Sc_Si in NiSi(111) (Ni/Si-terminated, site depth 0.3 Å) (axes b < a < c) was studied in r²SCAN+rVV10 on rescaled rev-vdW-DF2 geometries (remark: the same calculation in rev-vdW-DF2 missed its lab check on pure metals), where its energy to replace one silicon atom with scandium using the elemental solids as reservoirs equals -1.16 eV and its segregation energy ΔE_seg referenced to a like site 4.9 Å beneath the surface (negative values favour this site) equals -1.25 eV. Within LDA + Kubo-Greenwood on PBEsol geometries, randomly distributed Si_Hf substitutional defects in hafnium nitride (Fm-3m) (2.9 per 100 lattice sites, or 6% of the Hf sites, atoms at rest, averaged over directions) (remark: not checked against measurements) is found to have a ρ_0 of 27.8 micro-ohm cm and a ρ_res/c (c = defect concentration) of 9.6 μΩ cm per % of sites. Within harmonic transition-state theory on r²SCAN+rVV10//rev-vdW-DF2, the dissociation of adsorbed NH3 into adsorbed NH2 and H on F-precovered Ir(111) (7.8 F atoms per nm²) (1.03 nm² cell) (remark: the same calculation in rev-vdW-DF2 missed its lab check on clean surfaces' barriers) is found to have a log10(k_f/s⁻¹) at 200 °C of -8.6, a log10(k_f/s⁻¹) at 300 °C of -4.8, a log10(k_f/s⁻¹) at 400 °C of -2.0 and a common logarithm of the rate constant of the back reaction in s⁻¹ per site, at 300 °C and unit coverages of 5.1. the reaction TiCpCl3(g) + 5/2 [AlI3]2(g) + 15/2 H2(g) → Al3Ti(s) + AlCp(g) + AlCl3(g) + 15 HI(g) was studied in optB88-vdW//rev-vdW-DF2 (remark: this method missed its lab check, putting depositions too far uphill), where its ZPE-uncorrected reaction energy (electronic energies only) equals 18.15 eV, its reaction free energy ΔG(T = 200 °C, p_i = 1 bar for each gas) equals 13.26 eV, its reaction free energy ΔG(T = 300 °C, p_i = 1 bar for each gas) equals 12.37 eV and its reaction free energy ΔG(T = 400 °C, p_i = 1 bar for each gas) equals 11.50 eV. Al_Si in 3C-silicon carbide (F-43m) (in its lowest form at each charge) was studied in DD-r²SCAN (remark: not checked against measurements), where its relaxation volume for q = -1, E_F at the VBM equals 3.8 Å^3, its V_rel (q = -1, E_F = CBM) equals 4.1 Å^3, its gradient of formation energy against tensile biaxial strain, (001) plane, charge -1, p-type limit (E_F at VBM) equals -75 meV/% and its strain derivative of the defect formation energy under uniaxial tension along [110], charge state -1, Fermi level at the VBM equals -40 meV/%. the TiCl4···N2H4 precursor complex on the gas-phase protolysis pathway to Ti(NH2NH)Cl3 + HCl (singlet) was studied in ωB97X-D3(BJ), where its molar entropy at 298 K and 1 bar referenced to the isolated reactants equals -168.9 J/(mol K) and its sum of Hirshfeld charges on the atoms of the first reactant equals -0.45 e. the gas-phase dissociative ionization e⁻ + Zr(OEt)4 → Zr(OEt)3⁺ + OEt + 2 e⁻ was studied in r²SCAN-D4//ωB97X-D3(BJ) (remark: not checked against measurements; a structure keeps a stray imaginary mode), where its thermochemical threshold at 0 K equals 10.30 eV. Within DFT (r2SCAN), an O vacancy near the interface of amorphous Al2O3 on amorphous SiO2 (3.7 Å into the amorphous Al2O3 from interface 1, at a site bonded to 3 Al) (remark: one site in one model; shallow levels aren't counted; includes a wider rearrangement of the stack; a lower structure may be missing) is found to have a stable charge state q at E_F = E_V (amorphous Al2O3) of 2 e and a stable charge state at the CBM of amorphous Al2O3 of 0.00 e. The reaction Si-O + NH3 → Si-NH2 + H-O of one molecule with one Si-O bond in SiO2 (amorphous) (mean over 3 typical bonds) was studied in rev-vdW-DF2 on r²SCAN+rVV10 geometries (remark: barely checked against measurements; a learned potential made the glass; probably about 0.2 eV too low, to judge by coupled cluster on molecules; at some sites it includes the molecule's move from another atom, where it may react more easily), where its E_a (from the molecule's lowest state next to the bond) equals 1.94 eV. SiHBr2(a) → SiBr2(a) + H(a) on the Si-terminated (112) face of the tetragonal polymorph of WSi2 was studied in r²SCAN+rVV10//rev-vdW-DF2 (remark: the same calculation in rev-vdW-DF2 missed its lab check), where its E_a from the adsorbed reactant equals 0.59 eV. Within DFT (PBEsol), 4-atom gold cluster on the (110) surface of tantalum (unreacted with the surface) (remark: the same calculation in r2SCAN+rVV10 missed its lab check) is found to have an energy of the heaped or upright form less the flat-lying form of 1.53 eV. Within scalar-relativistic LDA, a single gas-phase pair of neutral K and W atoms (lowest electronic state found, head-on collision, by centre-of-mass energy) (remark: not checked against measurements) is found to have a distance of closest approach at 300 eV of 0.838 Å, a distance of closest approach at 1000 eV of 0.604 Å and a distance of closest approach at 3000 eV of 0.4293 Å. The reaction B-N + NH3 → B-NH2 + H-N of one molecule with one B-N bond in amorphous SiBCN containing 8 atomic percent hydrogen (modeled as Si28B24N54C8H10) (at one 1.48 Å bond picked for a low transition state, with the attacked B bonded to 2 N and 1 C, and the leaving N to 2 B and 1 Si at angles of 102° and 112° to the bond) was studied in r²SCAN on r²SCAN+rVV10 geometries (remark: the same calculation in r2SCAN+rVV10 missed its lab check on reaction energies; the glass is a bond-switching model; other bonds change too; this glass's gap and easiest reactions may be those of defects; the molecule falls apart with next to no barrier), where its ΔE_rxn (vs. free molecule + empty glass, negative = favourable) equals -0.99 eV. Within B2GP-PLYP-D3(BJ)//ωB97X-D3(BJ), gaseous B(allyl)Cl2 (name: (allyl)dichloroborane) (remark: not checked against measurements) is found to have an ionisation energy (vertical) of 9.81 eV, an AIE of 9.30 eV, an electron affinity (adiabatic) of 0.28 eV and a negative-ion vertical detachment energy of 2.65 eV. As measured, YReB4 (Pbam) has a = 5.967, b = 11.544, c = 3.602 Å (single crystal, single-crystal X-ray diffraction, on the paper's own axes). Within DFT (r2SCAN), YReB4 (Pbam) (axes c < a < b) is found to have a unit cell dimension a of 5.966 Å, a b-axis lattice constant of 11.538 Å and a lattice parameter c of 3.608 Å. Within r²SCAN+rVV10, the removal of one surface atom as SiH4(g) on silicon (111) surface, initially bare with a (2×2) adatom and rest-atom structure, with 11.7 × 10¹⁴ H atoms/cm² adsorbed (1.53 nm² cell) (remark: not checked against measurements; a rebuilt layer, which a real surface needn't reach; an upper bound) is found to have a removal energy of the most easily removed site found, with surface species providing any ligands of 2.51 eV. Within transition-state theory on CCSD(T)//PBE0-D3(BJ), the gas-phase reaction Ti(nBu)Cl3 → TiHCl3 + C4H8 (C4H8: 1-butene) (remark: not checked against measurements; the saddle lies below the separated products) is found to have a log10 k_uni (s⁻¹) in the high-pressure limit at 200 °C of -1.4, a log10 k_uni (s⁻¹) in the high-pressure limit at 300 °C of 1.1 and a log10 k_uni (s⁻¹) in the high-pressure limit at 400 °C of 2.9. Within rev-vdW-DF2, atomic O adsorbed on Pt(111), with a quarter layer of O in fcc hollows (2×2) (coverage 0.94 per nm²) (remark: not checked against measurements) is found to have an E_ad (negative values indicate attraction to the surface) of -3.84 eV and an adsorption energy with respect to 1/2 O2(g) of -0.76 eV. Within HSE06 ΔSCF, an O atom (bonded to 1 Si at 1.57 Å and 1 Al at 1.71 Å with an angle of 153°; 0.4 Å into the amorphous Al2O3 from the SiO2/Al2O3 interface nearest the channel's upper face) in a stack of Al2O3/SiO2 on Si(001) (remark: atoms' shifts narrowly missed their lab check; one small model of the interface; includes this model's interface dipole) is found to have an O 1s core-level shift relative to the mean binding energy inside the amorphous SiO2 on the channel's top face of -0.45 eV. Within DFT (PBEsol), substitutional Al on the Hf site in the Pt(111)/m-HfO2(010)/Pt(111) metal–insulator–metal stack (3.1 Å from the electrode's outer plane at interface 1, in the monoclinic HfO2, at a site bonded to 7 O, 9.4×10¹³ per cm²) (remark: one site in one model; the defect moves or rebonds away from this site; only its sign was checked against measurements) is found to have an electron injection barrier shift (positive = EWF increase) of 0.09 eV. interstitial O in amorphous In-Zn oxide (In:Zn = 1:5) (at a site where it rests at charge 0 as a peroxide ion, with O bonded to Zn at 2.05 Å, In at 2.39 Å, and O bonded to Zn at 2.03 Å, Zn at 2.22 Å) was studied in HSE06 (relaxed in HSE06) (remark: a learned potential made the glass; not checked against measurements, and a related check on crystals missed; one site in one model), where its effective electron–electron correlation energy U equals -1.06 eV. Within HSE06 ΔSCF on r²SCAN+rVV10 geometries, a surface O atom (bonded to 2 Al, and to Si of the adsorbate; 0.2 Å above the adsorbate-free surface's top heavy atom) beside reacted SiH3(NiPr2) (split into C6H16NSi (on Al and O) and H (on Al)) on bare α-Al2O3(0001) (coverage 0.73 per nm²) (remark: its lab check passed, but had no case like this; other products may be lower) is found to have an O 1s BE (vs. E_vac of the adsorbate-free surface, one-point calibration to experiment) of 537.20 eV and an oxygen 1s core-electron binding energy shift (ΔCEBE) from the same level in the substrate of 1.96 eV. Within transition-state theory on rev-vdW-DF2//r²SCAN+rVV10 (no better than guessing on published processes), the initial uptake of MoO2Cl2 after the inhibitor butylphosphonic acid (100 Pa; a full layer wherever it stays) on OH-terminated amorphous MoO3 (4.1 groups/nm², a model for natively oxidized Mo) relative to OH-terminated amorphous HfO2 (6.7 groups/nm²) (precursor at 10 Pa) (remark: this method missed its lab check on sticking probabilities; first steps on ideal surfaces, not a film's selectivity; one patch of a glass that a learned potential made; this approach missed its lab check on selectivity; uptake on HfO2 is rough; uptake on oxidised Mo is rough) is found to have a log₁₀ of the uptake-rate ratio of oxidized Mo to HfO2 at 250 °C of 2.5, a log₁₀ of the uptake-rate ratio of oxidized Mo to HfO2 at 400 °C of 1.8 and a log₁₀ of the uptake-rate ratio of oxidized Mo to HfO2 at 550 °C of 1.4. WCl5 adsorbed on amorphous Si3N4, surface groups: 4.3 NH2/nm² + 4.3 NH/nm² (1.16 nm² cell, gas at 10 Pa) was studied in transition-state theory on r²SCAN+rVV10 (remark: not checked against measurements; includes a surface proton's move; one patch of a glass that a learned potential made; the slab has a lower form), where its log10 of the equilibrium fractional coverage of the molecular (non-dissociated) precursor state at 250 °C, ignoring its reactions equals 0.0. Within optB88-vdW//rev-vdW-DF2, CH2C adsorbed on Al/Sc-terminated Al3Sc(111) (remark: the same calculation in rev-vdW-DF2 missed its lab check) is found to have a ΔE_form (ref. CH4(g) and H2(g)) of 2.23 eV. Within B2GP-PLYP-D3(BJ)//ωB97X-D3(BJ), the dissociative attachment process e + BF2I → I⁻ + BF2 in the gas phase (remark: not checked against measurements) is found to have a thermochemical threshold at 0 K of 0.54 eV. Within transition-state theory on rev-vdW-DF2//r²SCAN+rVV10, tetrakis(dimethylamido)titanium adsorbed on amorphous HfO2 with 6.7 OH/nm² (1.19 nm² cell) (remark: not checked against measurements; includes a rearrangement of the surface; one patch of a glass that a learned potential made) is found to have an Arrhenius E_des for intact molecular desorption at 250 °C of 1.28 eV, a log10 of the rate coefficient for molecular desorption in s⁻¹ at 150 °C of 7.2, a log10 of the rate coefficient for molecular desorption in s⁻¹ at 250 °C of 10.1 and a log10 of the rate coefficient for molecular desorption in s⁻¹ at 350 °C of 12.1. Within ωB97X-D3(BJ), the gas-phase ligand exchange WCl6 + SiH(CH3)3 → WHCl5 + SiCl(CH3)3 is found to have a reaction entropy change ΔS at 298 K and a pressure of 1 bar of 31.7 J/(mol K) and a ZPE correction to ΔH_rxn of 3.0 kJ mol⁻¹. Within r²SCAN+rVV10, the reaction Cu(hfac)2* → Cu vacancy + Cu(hfac)2(g) at a top Cu atom (originally bonded to 4 Cl) on (001) CuCl2 surface (1.67 nm² cell) (remark: not checked against measurements; a lower magnetic state may exist; its electronic state is in doubt) is found to have a ΔE_des of the etch product of 1.21 eV. Within DFT (r2SCAN), the γ-line for a rigid shift of 1/2[1-10] on the (110) plane of gallium arsenide (F-43m) (remark: not checked against measurements) is found to have an unstable SFE with out-of-plane relaxation only of 1608 mJ/m², a fractional slip displacement at the energy maximum, relaxed only along the plane normal of 0.5 and a peak restoring shear stress from the GSFE curve, normal-only relaxation of 13.61 GPa. CH3 adspecies on the Al termination of Al3Ta(110) was studied in detailed balance with unit sticking on r²SCAN+rVV10//rev-vdW-DF2 (remark: the same calculation in rev-vdW-DF2 missed its lab check on binding energies), where its log10 of the rate constant for desorption in s⁻¹ at 200 °C equals -4.1, its log10 of the rate constant for desorption in s⁻¹ at 300 °C equals -0.8 and its log10 of the rate constant for desorption in s⁻¹ at 400 °C equals 1.5. Within optB88-vdW//r²SCAN+rVV10, the reaction HfCp(NMe2)3 → C11H22HfN3* + H* (by C-H scission; HfCp(NMe2)3 = (cyclopentadienyl)tris(dimethylamido)hafnium) on clean Mo(110) (1.12 nm² cell) (remark: r2SCAN+rVV10 missed its lab check on barriers; crowded by its periodic images) is found to have an activation barrier relative to the adsorbed state of 0.45 eV and an energy of the transition state with respect to the separated reactants of -2.43 eV.